{"formula": "ordered AgSn0.5Ge0.5Br3", "sg": "R3, #146", "xc": "PBEsol", "shear modulus (Hill average) [GPa]": 3.45, "Young's modulus (Hill average) [GPa]": 9.69, "elastic constant C11 [GPa]": 18.82, "elastic constant C12 [GPa]": 14.41, "elastic constant C13 [GPa]": 15.89}
{"formula": "brownmillerite In2Sr2O5", "sg": "Ima2, #46", "case": "-1% [001] uniaxial strain", "xc": "HSE06", "computed band gap [eV]": 2.29}
{"formula": "ordered BeTe0.5Se0.5", "sg": "Cmmm, #65", "xc": "PET-MAD-S 1.6 (machine-learned potential)", "formation energy [eV/atom]": -0.62}
{"formula": "V2Cr3", "sg": "I4/mmm", "case": "-0.5% biaxial strain in the (110) plane", "xc": "PBEsol", "lowest optical phonon at the zone centre (negative if imaginary) [cm⁻¹]": 136.4}
{"formula": "nickel disilicide", "sg": "I4/mcm, #140", "xc": "r2SCAN", "resistivity from phonons at 300 K (in the basal plane) [μΩ cm]": 12.30, "resistivity from phonons at 300 K (along c) [μΩ cm]": 18.39, "electron-phonon coupling constant λ": 0.332, "electrons' mean free path at 300 K [nm]": 11.10, "measured": "NiSi2 (Fm-3m): resistivity 50 μΩ cm (295 K); NiSi2 (phase not stated): resistivity 50 μΩ cm (approximate value)"}
{"formula": "AgSnSb (silver tin antimonide)", "sg": "P3m1, #156", "xc": "PBEsol", "bulk modulus [GPa]": 67}
{"formula": "RbRhS2 (rubidium rhodium sulfide)", "sg": "P-3m1, #164", "xc": "HSE06", "computed band gap [eV]": 2.27}
{"formula": "SrPtO3", "sg": "Imma", "case": "+1% biaxial strain in the (100) plane", "xc": "HSE06", "longest distance from Pt to its first shell of neighbours [Å]": 2.048, "strain normal to the (100) plane [%]": -0.813}
{"formula": "rock-salt LaN", "sg": "Fm-3m", "xc": "r2SCANh", "remark": "doubtful: it includes the strain energy of another functional's geometry", "energy relative to the wurtzite structure [meV/atom]": -16.08}
{"formula": "ZrGaAl2", "sg": "I4/mmm", "xc": "LDA", "density of states within about 0.2 eV of the Fermi level [states/eV per atom]": 0.303, "mean Fermi velocity [10⁵ m/s]": 6.735}
{"formula": "Sc2In2C (scandium indium carbide)", "sg": "R-3m, #166", "xc": "optPBE-vdW", "density of states within about 0.2 eV of the Fermi level [states/eV per atom]": 0.583}
{"formula": "CaSrBaSiCl2", "sg": "Imm2, #44", "xc": "r2SCAN+SOC", "volume [Å³/atom]": 32.2}
{"formula": "HfTaNi4Si4 (hafnium tantalum nickel silicide)", "sg": "Cmmm, #65", "case": "P = 10 GPa", "xc": "r2SCAN+rVV10", "density of states within about 0.2 eV of the Fermi level [states/eV per atom]": 0.508}
{"formula": "aluminum monoxycarbide", "sg": "P-4m2, #115", "case": "+1% equibiaxial strain in (001)", "xc": "RS-DDH", "computed band gap [eV]": 2.36}
{"formula": "Y3Sc2Ga2N7", "sg": "I4/mmm", "xc": "r2SCAN", "hole mass (harmonic mean over directions) [m_e]": 0.360}
{"formula": "Y2S (yttrium sulfide)", "sg": "P6_3mc, #186", "xc": "r2SCAN", "remark": "doubtful", "phonon-limited resistivity at 300 K [μΩ cm]": 133.3}
{"formula": "Ru3Pd3Ge2Si", "sg": "P-6", "xc": "r2SCAN", "density of states within about 0.2 eV of the Fermi level [states/eV per atom]": 0.944}
{"formula": "MgTi2Mo intermetallic", "sg": "P4/mmm, #123", "xc": "LDA (VWN)+SOC", "density of states within about 0.2 eV of the Fermi level [states/eV per atom]": 1.089, "mean Fermi velocity [10⁵ m/s]": 2.526}
{"formula": "ordered K0.25Na0.75CN", "sg": "Pm, #6", "xc": "PBEsol", "volume [Å³/atom]": 29.0}
{"formula": "Al3Ni2", "sg": "Immm", "case": "+2% biaxial strain in the (100) plane", "xc": "PET-MAD-S 1.6 (machine-learned potential)", "lowest optical phonon at the zone centre (negative if imaginary) [cm⁻¹]": 83.69}
{"formula": "IrRhPt10", "sg": "I4/mmm", "xc": "HSE06", "computed band gap [eV]": 0.00}
{"formula": "beta-GaSe", "sg": "P63/mmc", "case": "+0.75% uniaxial strain along [1-100]", "xc": "r2SCAN+D3(BJ)", "lattice constant a [Å]": 3.773, "lattice constant c [Å]": 16.10, "density [g/cm³]": 5.000, "mean distance to the nearest neighbour [Å]": 2.444, "shortest distance from Se to its first shell of neighbours [Å]": 2.457, "longest distance from Se to its first shell of neighbours [Å]": 2.462, "measured": "unstrained GaSe (hexagonal, P63/mmc): a = 3.755, c = 15.94 Å, density 5.03 g/cm³"}
{"formula": "In2CuAsSe2", "sg": "I-4m2, #119", "case": "+1.5% equibiaxial strain in (001)", "xc": "r2SCAN", "volume [Å³/atom]": 26.2}
{"formula": "zinc cyanamide", "sg": "R-3m, #166", "xc": "HSE06", "computed band gap [eV]": 3.42, "measured": "ZnCN2 (I-42d): band gap 4.32 eV (indirect gap)"}
{"formula": "YSc3O8 (yttrium scandium oxide)", "sg": "Cm, #8", "case": "+1.6% equibiaxial strain in (010)", "xc": "r2SCAN", "volume [Å³/atom]": 11.3}
{"formula": "cadmium orthosilicate", "sg": "C2/m, #12", "xc": "r2SCAN+rVV10", "formation energy [eV/atom]": -1.85}
{"formula": "TiRuAl2 intermetallic", "sg": "P-6m2, #187", "xc": "PBEsol", "elastic constant C13 [GPa]": 96.10, "elastic constant C33 [GPa]": 289.2, "elastic constant C44 [GPa]": 109.7, "Poisson's ratio (Hill average)": 0.256, "longitudinal speed of sound in a polycrystal [km/s]": 6.824, "transverse speed of sound in a polycrystal [km/s]": 3.910}
{"formula": "Ca4AsSeSCl", "sg": "I-4m2", "xc": "r2SCAN", "remark": "without LO-TO splitting", "highest zone-center phonon frequency [cm-1]": 229}
{"formula": "VHfSi2O7", "sg": "C2, #5", "case": "P = 4.5 GPa", "xc": "WC", "largest spin moment on one atom [μB]": 2.478}
{"formula": "TiSiC2", "sg": "P-4m2, #115", "case": "+1.6% [100] uniaxial strain", "xc": "PBEsol", "volume [Å³/atom]": 11.7}
{"formula": "ordered AlP0.5As0.5", "sg": "R-3m, #166", "xc": "LDA", "lowest optical phonon at the zone centre (negative if imaginary) [cm⁻¹]": 86.38}
{"formula": "CsCuSe", "sg": "Cmcm", "case": "+2.4% uniaxial strain along [100]", "xc": "PBEsol", "computed smallest direct gap [eV]": 1.478}